First-principles data

PBE+U gives EuAu3Si in P4/nmm a maximum site-projected spin moment of 6.730 μ_B.
As measured, FePb2TaO6 (alloy, R3m) has an ordered moment of 3.08 μB (for Fe, 10 K, neutron powder diffraction). PBEsol gives FePb2TaO6 in Fm-3m (remark: not the ground state) a maximum site-projected spin moment of 3.841 μ_B.
r²SCAN predicts that CdVF₅ in Cmcm, #63 has a maximum site-projected spin moment of 1.860 μ_B.
PBE+U predicts that Rb₂Cr₂Ni₂O₇ in P3̄1m, #162 has a maximum site-projected spin moment of 1.980 μ_B.